Calculated properties

When arsenic at the carbon position (As_C) in AgNCO [P21/m] (on 1 of 8 sublattice sites) is calculated with r²SCAN+D3(BJ), the average nearest-neighbor distance at the 2-coordinate dopant site is 1.714 Å and the volume change per atom is 1.527 %.

When the (10-10) facet of PdFeTe2 (palladium iron telluride) [P-3m1] (film thickness 10.3 Å) is calculated with GGA-PBEsol, the density of states within about 0.2 eV of the Fermi energy is 1.100 states/eV per atom, the spin polarization near the Fermi level is -42.97 % and the largest single-site spin moment (m_max) is 2.035 Bohr magnetons.

When Ba4La4SbAs3 [Amm2] is calculated with PET-OMat-S (machine-learned potential), the polycrystalline shear wave velocity is 1.639 km s⁻¹ and the elastic-constant Debye temperature TD is 165.7 K.

We ran PBEsol+SOC on a (110) film of NiAl5 (about 8 Å thick) and found that its density of states within about 0.2 eV of the Fermi energy is 0.452 states/eV per atom.

When the (110) surface of In3Ga2Te5 [I4/mmm] (9.1 Å film) is calculated with PET-OMat-S (machine-learned potential), the surface energy σ is 0.13 J/m2.

When the neutral zinc vacancy (V_Zn) in La2ZnO2 (lanthanum zinc oxide) [I4/mmm] (simulation box of 25 atoms) is calculated with r²SCAN, the density of states within about 0.4 eV of the Fermi energy is 0.523 states/eV per atom.

We ran EAM (force field) on the (110) surface of Fe2Co [I4/mmm] (7.9 Å film) and found that its surface energy σ is 1.67 J/m2.

We ran SCAN+rVV10 on tantalum at the tellurium position (Ta_Te) in a sheet of TeSe2 (on 1 of 16 sublattice sites) (remark: doubtful) and found that its vacuum work function is 4.91 eV.

We ran GGA-PBEsol on the (11-20) facet of BaSrPBr [R3m] (film thickness 6.8 Å) and found that its surface energy σ is 0.69 J/m2.

We ran PET-OMAD-S (machine-learned potential) on gallium at the boron position (Ga_B) (site 3 of 4) in FeCo2NiB4 (iron cobalt nickel boride) [Pm] (on 1 of 16 sublattice sites) and found that its substitution energy is 2.71 eV.

When Pb substituting for Bi in AgBiF4 [I41md] (1 in 4) is calculated with r²SCAN+SOC, the calculated largest spacing between adjacent energy levels near the Fermi level is 2.761 eV and the calculated highest occupied to lowest unoccupied eigenvalue gap is 0.000 eV.

When the (010) facet of Mg2ZnSi (magnesium zinc silicide) [Amm2] (film thickness 9.7 Å) is calculated with WC (remark: doubtful), the density of states within about 0.2 eV of the Fermi energy is 0.314 states/eV per atom.

When the (010) facet of Sc-Hf-Zn compound Sc5HfZn6 [Cmmm] (film thickness 14.0 Å) is calculated with GGA-PBEsol, the surface energy σ is 1.49 J/m2.

Experimentally, undoped Li3TaO4 (C2/c) has a smallest direct gap of 4.85 eV (diffuse reflectance). When cobalt at the lithium position (Co_Li) (site 3 of 3) in β-trilithium tantalate (on 1 of 12 sublattice sites) is calculated with r²SCAN+rVV10, the calculated largest spacing between adjacent energy levels near the Fermi level is 1.960 eV and the calculated highest occupied to lowest unoccupied eigenvalue gap is 1.960 eV.

We ran rev-vdW-DF2 on a sheet of BiScTe3 [R3m] (2 layers) (remark: doubtful) and found that its ionization potential (IP) is 5.42 eV.

We ran SevenNet-0 (machine-learned potential) on a neutral nickel-on-molybdenum antisite (Ni_Mo) in Mo-Ni compound MoNi7 [Fm-3m] (32-atom host supercell, Ni-rich regime) and found that its ΔEf is 0.15 eV.

When the (110) surface of Fr2NiCl6 [Fm-3m] (3.6 Å film) is calculated with PET-MAD-S 1.6 (machine-learned potential), the surface energy σ is 0.23 J/m2.

When chlorine at the sulfur position (Cl_S) (4-fold site) in BaCo2S3 (barium cobalt sulfide) [Cmcm] (on 1 of 12 sublattice sites) is calculated with HSE06 (remark: doubtful: the cells may be in different spin or electronic states, so their differences needn't come from the stated change), the density of states within about 0.4 eV of the Fermi energy is 0.027 states/eV per atom, the spin polarization near the Fermi level is 22.07 %, the net magnetic moment of the simulation cell (spin only) is 17 Bohr magnetons and the largest single-site spin moment (m_max) is 2.363 Bohr magnetons.

When the (100) facet of Ca-Ru-Ga compound CaRuGa2 [Pnma] (film thickness 7.3 Å) is calculated with HSE06 (remark: doubtful: it includes the strain energy of another functional's geometry), the surface energy σ is 1.30 J/m2.

When the neutral cadmium vacancy (V_Cd) in Cs2AuCdO (cesium gold cadmium oxide) [P-1] (30-site supercell, all Δμ = 0 relative to the elemental phases) is calculated with HSE06 (remark: doubtful: it includes the strain energy of another functional's geometry), the ΔEf is 1.30 eV.

We ran LDA+SOC on the (0001) surface of IrZn2Ge [P63/mmc] (16.4 Å film) (remark: doubtful) and found that its vacuum work function is 4.14 eV.

We ran MACE-MPA-0 (machine-learned potential) on the Mg-Ni-Cu compound Mg2NiCu [Fm-3m] and found that its bulk modulus B0 is 73 GPa.

We ran GGA-PBEsol on the (10-11) facet of V-Fe compound V7Fe6 [R-3m] (film thickness 11.9 Å) (remark: doubtful) and found that its magnetization M is 0.35 Bohr magnetons per atom.

When Hf3Zr3RuS (hafnium zirconium ruthenium sulfide) [P1] is calculated with HSE06, the density of states within about 0.4 eV of the Fermi energy is 0.464 states/eV per atom.